Simulation summary

We ran r²SCAN+D3(BJ)-ATM+SOC on Pt₄Te₇S (space group No. 156) and found that its calculated bandgap is 0.0 eV.

When MgIrAl2 (space group Fm-3m) is calculated with PBE, the unit-cell edge length a is 6.209 Å.

When a film with its surfaces parallel to the (001) planes of Cu₃Al₂ (film thickness ca. 10 Å, Miller indices {103} referred to the underlying tetragonal lattice) is calculated with r2SCAN, the density of electronic states g(E) within roughly 0.2 eV on either side of the Fermi level is 0.300 states/eV per atom.

We ran HSE06@PBE on a two-dimensional crystal of ZrSn₂S₆ (space group No. 12) (1-layer-thick film) and found that its VBM depth below vacuum is 7.2 eV.

We ran rev-vdW-DF2 on aluminum chloride (space group No. 12) and found that its electron band mass is 0.98 m_e.

We ran PBEsol on the (11-20) ZrTiN₂ surface (space group No. 187) (7.6 Å thick) and found that its WF is 3.7 eV.

When a film with its surfaces parallel to the (10-10) planes of RuAl₂ (~15 Å thick ({211} of the parent cubic lattice), outermost Al replaced by Mg) is calculated with PBEsol (remark: doubtful), the density of electronic states g(E) within roughly 0.2 eV on either side of the Fermi level is 0.616 states/eV per atom.

We ran PBEsol on the (110) FeCoPtNi surface (space group No. 25) (6.3 Å thick) and found that its surface energy γ is 2.1 J/m².

We ran PBE+D3 on neutral interstitial cadmium in Cd₃SSeTe (space group No. 156) (36-atom host supercell) and found that its calculated E_gap (HOMO-LUMO) is 0.022 eV.

We ran HSE06+D3(BJ) on the (11-20) rhombohedral aluminum carbide surface (space group No. 166) (8.3 Å thick) and found that its conduction band minimum below the vacuum level is 3.5 eV.

When CdZn (space group No. 187) is calculated with PBE, the unit-cell edge length a is 3.002 Å, the c lattice constant is 4.870 Å, the theoretical density is 7.767 g/cc, the average distance from each atom to its closest neighbor is 2.989 Å and the shortest nearest-neighbor distance is 2.989 Å.

We ran PBEsol on In substituting for Cd in CdAl2Se4 (space group I41/amd) (1 in 4) (remark: doubtful) and found that its net μ_spin per cell is 0.002 Bohr magnetons and its max. atomic spin moment ms is 0.000 Bohr magnetons.

When a two-dimensional crystal of 2H-tantalum disulfide (2-layer) is calculated with PBE+D3(BJ), the energy of cleavage is 0.6 J/m².

When a sheet of Pt4Tl2Bi3I3 (space group Cm) (1 layer) is calculated with PBE+D3(BJ), the energy of cleavage is 0.6 J/m².

When B substituting for Ag in hcp Ag (space group P63/mmc) (1 in 36) is calculated with LDA, the density of electronic states g(E) within roughly 0.4 eV on either side of the Fermi level is 0.282 states/eV per atom.

We ran r2SCAN on the (11-20) Cd₂AsCl surface (space group No. 156) (4.5 Å thick) and found that its VBM depth below vacuum is 5.7 eV.

When gallium substituting for tin in Ti₆BSn₂ (space group No. 189) (1 of 6 replaced) is calculated with PBE, the substitutional energy is 0.1 eV.

When the (10-10) Mg₂CdZn₃O₆ surface (space group No. 157) (14.9 Å thick) is calculated with PBEsol, the calculated direct gap Eg,dir is 1.425 eV.

When the neutral zinc vacancy (site 2 of 2) in zinc telluride (space group No. 186) (32-atom host supercell) is calculated with PBEsol, the average outward breathing displacement of the defect's nearest neighbours is -0.172 Å and the max. displacement of host atoms is 0.261 Å.

When orthorhombic nickel germanide (space group No. 62) is calculated with PBEsol, the density of electronic states g(E) within roughly 0.4 eV on either side of the Fermi level is 0.315 states/eV per atom.

When a film with its surfaces parallel to the (100) planes of ThNi (thickness ~14 Å, Hf replacing the outermost Th atoms) is calculated with r2SCAN, the WF is 3.2 eV.

When a two-dimensional crystal of chromium silicon telluride is calculated with LAK, the VBM depth below vacuum is 5.2 eV.

When copper substituting for ruthenium in RuNiAl₂ (space group No. 123) (1 of 8 replaced) is calculated with PBE, the substitutional energy is 0.9 eV.

We ran PBEsol on indium substituting for silicon (6-fold site) in Ge₂SiN₄ (space group No. 160) (1 of 4 replaced) and found that its substitutional energy is 5.4 eV.

We ran PBE on the (010) surface plane of sinoite (disilicon dinitride oxide) (5.5 Å thick) and found that its calculated bandgap is 2.7 eV.

When the (10-10) CoNi₂Al₃ surface (space group No. 164) (10.5 Å thick) is calculated with PBEsol, the average distance from each atom to its closest neighbor is 2.402 Å, the film thickness (nucleus to nucleus) is 9.216 Å and the shortest nearest-neighbor distance is 2.303 Å.

Measurements on Cu3Sn (Cmcm) find a band gap of 0 eV (metallic, no gap). When epsilon-Cu₃Sn (space group No. 59) is calculated with RPBE, the calculated bandgap is 0.0 eV.

Experiment gives ZrN (Fm-3m) a work function of 3.9 eV. When the (001) cubic zirconium nitride surface (4.6 Å thick) is calculated with PBE, the WF is 2.4 eV.

When SiGeS2Se2 (space group P21/m) is calculated with PBE+D3(BJ), the incompressibility is 41 GPa.

When iron substituting for gallium in gallium arsenide (space group No. 156) (1 of 18 replaced) is calculated with PBEsol (remark: doubtful), the substitutional energy is 1.8 eV.

We ran r2SCAN on InAlO3 (space group C2/m) and found that its electron band mass is 0.31 m_e.

We ran PBEsol on Hf₂ZrCN₂ (space group No. 164) and found that its density of electronic states g(E) within roughly 0.4 eV on either side of the Fermi level is 0.280 states/eV per atom.